Task: estimate the HISS result for Ti3ZrC3 in Cmcm.
Answer: volume per atom 12.0 Å³/atom

Q: What does HSE06+D3(BJ) give for C4H5N3O5 in P-1 (-1.2% biaxial strain in the (001) plane)?
A: The volume per atom is 9.8 Å³/atom.
Experimentally, unstrained C4H5N3O5 (P-1) has a volume of 9.84 Å³/atom (170 K, diffraction).

Task: estimate the r²SCAN+D3(BJ) result for C3H6Cl6Si3 in P-1.
Answer: volume per atom 16.8 Å³/atom
Measurements on it find a volume of 17.37 Å³/atom (293 K, diffraction).

Task: estimate the rev-vdW-DF2 result for PoBiBr in P3m1.
Answer: volume per atom 35.8 Å³/atom

Task: estimate the HSE06 result for Ti2ZrRuN4 in P-6m2.
Answer: volume per atom 10.3 Å³/atom

Task: estimate the MACE-MPA-0 (machine-learned potential) result for hexagonal Laves phase TaCr2.
Answer: volume per atom 14.0 Å³/atom
As measured, it has a volume of 14.11 Å³/atom (diffraction).

Q: What does PET-OMAD-S (machine-learned potential) give for Cu2ZnSiSSe3 in Cm (Cm atomic arrangement with 50% mixed pairs)?
A: The volume per atom is 19.9 Å³/atom.

Q: What does r²SCAN give for CuAl2-type dimolybdenum boride?
A: The volume per atom is 12.2 Å³/atom.
In experiments on it, the volume is 12.15 Å³/atom (diffraction).

Q: What does HSE06+D3 give for C3H2F6O4S2 in P21 (at 1 GPa)?
A: The volume per atom is 11.7 Å³/atom.
Experiment gives C3H2F6O4S2 (P21) at ambient pressure a volume of 13.13 Å³/atom (294 K, diffraction).

Task: estimate the PBEsol result for Mg2Be2ZnTe5 in R3m.
Answer: volume per atom 22.3 Å³/atom

Q: What does PBEsol+D3 give for Ge3As2Sb in C2/m ((001) biaxial strain, ε = +3%) (remark: doubtful: it relaxed to a cell whose proportions differ from the given one's by over 8%)?
A: The volume per atom is 25.2 Å³/atom.

Q: What does PBEsol give for FeNi5 in Cmmm (+3% uniaxial strain along [001])?
A: The volume per atom is 10.6 Å³/atom.

Task: estimate the PBEsol result for Cr8Ir in I4/mmm (-1.5% [001] uniaxial strain).
Answer: volume per atom 11.5 Å³/atom

Q: What does rev-vdW-DF2 give for SnPt2SSe5 in P3m1 ((0001) biaxial strain, ε = +3%)?
A: The volume per atom is 22.1 Å³/atom.

Task: estimate the PBEsol result for Ti4NiGaN2 in P-6m2.
Answer: volume per atom 12.1 Å³/atom

Task: estimate the r²SCAN result for Na3Mn2BiO6 in C2/m (at 10 GPa).
Answer: volume per atom 11.1 Å³/atom

Task: estimate the r²SCAN result for CdZn5S6 in R3 (+3% [11-20] uniaxial strain).
Answer: volume per atom 20.7 Å³/atom

Q: What does PBEsol give for Cr2Ni2AgAu3 in Fmmm?
A: The volume per atom is 14.5 Å³/atom.

Task: estimate the SCAN+rVV10 result for Be2Mg3Se2Te3 in R3m ((0001) biaxial strain, ε = -2%).
Answer: volume per atom 25.3 Å³/atom

Task: estimate the r²SCAN result for PuRu in Pm-3m (+0.8% uniaxial strain along [110]) (remark: doubtful).
Answer: volume per atom 19.6 Å³/atom
In the lab, unstrained PuRu (Pm-3m) shows a volume of 19.03 Å³/atom (diffraction).

Task: estimate the r²SCAN-L result for Al5Cd in Pmma.
Answer: volume per atom 17.5 Å³/atom

Q: What does r²SCAN+SOC give for Y2IrPd3 in R-3m (at 12 GPa)?
A: The volume per atom is 17.2 Å³/atom.

Task: estimate the SevenNet-0 (machine-learned potential) result for Ge6Si5C3 in Cm (+2% [001] uniaxial strain) (remark: doubtful: it relaxed to a cell whose proportions differ from the given one's by over 8%).
Answer: volume per atom 16.7 Å³/atom

Q: What does r²SCAN give for Ba6SiGeO2 in I-42m (-1.5% uniaxial strain along [110])?
A: The volume per atom is 30.6 Å³/atom.